DFT results

PET-OMAD-S (machine-learned potential) gives NOP in Cc a mean phonon thermal conductivity κ_ph at a temperature of 300 K of 41.76 W m⁻¹ K⁻¹ and a lattice thermal conductivity (κ_xx + κ_yy + κ_zz)/3 at 300 K with one isotope per element of 41.80 W m⁻¹ K⁻¹.

DFT-PBEsol gives Pt2Ru4TaW in C2/m a heat of formation of -0.29 eV atom⁻¹.

BLYP gives Ba2HgP2 in I4/mmm a volume of 38.2 Å³ per atom.

PET-OMAD-S (machine-learned potential) predicts that LaTeF in P-6m2 has a G_H of 29.87 GPa, a polycrystalline Young's modulus (Hill) of 73.60 GPa, an elastic stiffness constant C11 of 71.31 GPa, an elastic stiffness constant C12 of 40.35 GPa, an elastic stiffness constant C13 of 15.79 GPa and an elastic stiffness constant C33 of 129.0 GPa.

DFT (r2SCAN) predicts that AsCl3Zn3 in Pm has an average distance between Cl and its 2 nearest neighbours of 2.401 Å.

DFT (LDA) predicts that Ga2In2SSe3 in Pm (under biaxial strain of -2% in the (001) plane) has an energy relative to the unstrained structure of 6.604 meV per atom and a ⟨σ_∥⟩ (tension positive) of -2.177 GPa.

DFT (r2SCAN) predicts that In2Rh in Cmc21 (uniaxial ε_[001] = +3%, ε_⊥ = 0) (remark: without LO-TO splitting) has a highest phonon wavenumber at q = 0 (without LO–TO splitting) of 207 cm^-1.

hybrid DFT (HSE06) gives C2Si3 in Cm a density of electronic states g(E) within roughly 0.4 eV on either side of the Fermi level of 0.161 states/eV per atom.

HSEsol gives IrRu5V2 in Amm2 a computed band-gap energy of 0.00 eV.

DFT (LDA) predicts that BaLu2S4 in Fd-3m has a volume of 27.1 Å³ per atom. When BaLu2S4 (Pnma) is measured, the volume is 24.44 Å³/atom (293 K, diffraction).

DFT-PBEsol predicts that Al3Ba2Ge4Ni in C222 has a volume of 21.2 Å³ per atom.

MACE-MPA-0 (machine-learned potential) predicts that Mg2PbS4Sn in Pmm2 has a heat of formation of -0.88 eV atom⁻¹.

DFT-PBEsol gives CdLi2S3SiTe in Cm a mean clamped-ion dielectric constant of 5.681 and a static refractive index n(0) averaged over directions of 2.383.

hybrid DFT (HSE06) predicts that BeZnTe2 in R3m (-1.2% biaxial strain in the (0001) plane) has a computed band-gap energy of 2.47 eV.

DFT-PBEsol gives MgN4Th2Zn in Pmm2 (remark: without LO-TO splitting) a highest phonon wavenumber at q = 0 (without LO–TO splitting) of 576 cm^-1.

hybrid DFT (HSE06) predicts that Ba2CrO6Sb in Fm-3m has a magnetic moment of 0.30 μ_B/atom.

PET-OMAD-S (machine-learned potential) predicts that chalcopyrite ZnGeSb2 in I-42d has a G_H of 24.76 GPa, a polycrystalline Young's modulus (Hill) of 63.65 GPa, an elastic stiffness constant C11 of 70.69 GPa, an elastic stiffness constant C12 of 38.66 GPa, an elastic stiffness constant C13 of 38.56 GPa and an elastic stiffness constant C33 of 71.47 GPa.

hybrid DFT (HSE06) predicts that Ge2MgSe2Te in Immm (remark: doubtful) has a m_e* of 0.23 m0.

MACE-MPA-0 (machine-learned potential) predicts that Ga7P3As3Sb in R3m (+1.2% uniaxial strain along [0001]) has an energy relative to the unstrained structure of 1.175 meV per atom and a uniaxial stress (tension positive) of 1.349 GPa.

DFT (r2SCAN) gives Ir3NiRu2Sc6 in C2/m (uniaxial strain ε = +3% along [010]) a longest Ir–neighbour distance in the first coordination sphere of 2.786 Å and a mean transverse strain ε_trans of -0.799 %.

DFT (r2SCAN) predicts that Cu2Ag2Zn in I4/mmm (on the lattice of Pd2Ag2Zn) (remark: without LO-TO splitting) has a highest phonon wavenumber at q = 0 (without LO–TO splitting) of 175 cm^-1.

hybrid DFT (HSE06) predicts that Ba2MoO4 in I4/mmm has a computed band-gap energy of 0.00 eV.

DFT-PBEsol gives AgGaMgTe3 in Cm a frequency of the lowest Γ-point optical mode (negative values denote imaginary frequencies) of 28.82 cm^-1, a mean phonon thermal conductivity κ_ph at a temperature of 300 K of 2.274 W m⁻¹ K⁻¹ and a lattice thermal conductivity (κ_xx + κ_yy + κ_zz)/3 at 300 K with one isotope per element of 2.295 W m⁻¹ K⁻¹.

DFT (r2SCAN) gives As3Cd2KMg2 in R-3m a lattice constant a of 4.448 Å, a lattice parameter c of 35.94 Å, a mass density of 4.347 g cm⁻³ and a mean nearest-neighbor separation of 2.733 Å.